First-principles data

r²SCAN+rVV10 run on Mg(10-11)/CaO(100) interface finished: shortest distance across the interface = 2.12 angstrom, interface dipole potential = 2.81 eV
r²SCAN+rVV10 with HSE06 band edges run on I4/mmm In(101) on P-6m2 GaSe(0001) (remark: this method failed a lab check: a barrier's change between two metals on one substrate) finished: Ec − EF at the interface = 0.368 eV, EF − Ev at the interface = 1.41 eV
r²SCAN+rVV10 with HSE06 band edges run on I-42d ZnSiAs2(110) on F-43m GaAs(110) finished: band offset VBM(ZnSiAs2) − VBM(GaAs) = -0.164 eV, band offset CBM(ZnSiAs2) − CBM(GaAs) = 0.224 eV
r²SCAN+rVV10 with HSE06 band edges run on Li3Sb(110)/NaI(110) heterostructure, fit 3 finished: band offset VBM(Li3Sb) − VBM(NaI) = 3.22 eV, band offset CBM(Li3Sb) − CBM(NaI) = -0.217 eV
DFT-r2SCAN run on Co2Rh2Be3Si in P-4m2 finished: crystal density = 7.83 g/cm^3, energy above the lowest-energy combination of other phases = 40 meV per atom, atomization energy per atom = 5.10 eV/atom, electronic density of states at the Fermi level N(EF) = 0.27 per eV per atom
r²SCAN+rVV10 with HSE06 band edges run on cubic C(111) contacted by Pt(111), fit 2 (remark: this method failed a lab check: a barrier's change between two metals on one substrate) finished: Ec − EF at the interface = 4.21 eV, EF − Ev at the interface = 1.10 eV [expt.: Pt on C (diamond): Schottky barrier for holes = 2 eV (film, (100) face, B-doped CVD layer, oxidised surface)]
r²SCAN+rVV10 run on TaS2(0001)/CoSn2(110) interface finished: interfacial work of separation = 0.803 J/m2, shortest distance across the interface = 2.40 angstrom, Φ(TaS2) − Φ(CoSn2) = 1.56 eV
HSE06 with spin–orbit coupling run on HgxZn1−xTe (x = 0.0625)/MgS1−xSex (x = 0.0625) heterostructure, (001) orientation, at the in-plane lattice constant of InP finished: band offset CBM(MgS0.9375Se0.0625) − CBM(Hg0.0625Zn0.9375Te) = -0.0372 eV, band offset VBM(Hg0.0625Zn0.9375Te) − VBM(MgS0.9375Se0.0625) = 2.34 eV, calculated energy gap of Hg0.0625Zn0.9375Te = 1.81 eV, calculated energy gap of MgS0.9375Se0.0625 = 4.12 eV
r²SCAN+rVV10 with HSE06 band edges run on cubic GaN(110) contacted by Ru(0001) (remark: this method failed a lab check: a barrier's change between two metals on one substrate) finished: Ec − EF at the interface = 0.975 eV, EF − Ev at the interface = 2.03 eV [expt.: Ru on GaN: Schottky barrier for electrons = 1.04 eV (n-type, Pt/Ru bilayer contact, C-V)]
r²SCAN+rVV10 with HSE06 band edges run on NdAlO3(11-20)/Ba3SiO5(112) heterostructure (remark: 4f levels left out) finished: band offset VBM(NdAlO3) − VBM(Ba3SiO5) = -2.05 eV, band offset CBM(NdAlO3) − CBM(Ba3SiO5) = -1.31 eV
r²SCAN+rVV10 with HSE06 band edges run on KF(100)/Sc2Si2O7(110) heterostructure finished: band offset VBM(KF) − VBM(Sc2Si2O7) = -2.01 eV, band offset CBM(KF) − CBM(Sc2Si2O7) = 0.00309 eV
r²SCAN with HSE06 band edges run on AuBa/a-Al2O3 gate stack (remark: a learned potential made the glass; doubtful) finished: EF − Ev at the interface = 5.11 eV
DFT-r2SCAN run on rhombohedral BaTiO3 finished: B0 = 115 GPa [expt.: bulk modulus = 124 GPa (rhombohedral perovskite, 175 K, high-pressure neutron powder diffraction)]
DFT-r2SCAN run on orthorhombic Zn2GaTaN4 in Pmn2_1 finished: average volume per atom = 12.2 A^3/atom
r²SCAN+rVV10 run on rhombohedral LaAlO3(10-14)/La3TaO7(001) interface finished: interfacial work of separation = 1.90 J/m2, shortest distance across the interface = 1.87 angstrom
r²SCAN+rVV10 run on Fm-3m Au(100) on I4/mmm Ba2SnO4(001) (remark: this method failed a lab check: work of separation) finished: interfacial work of separation = 0.750 J/m2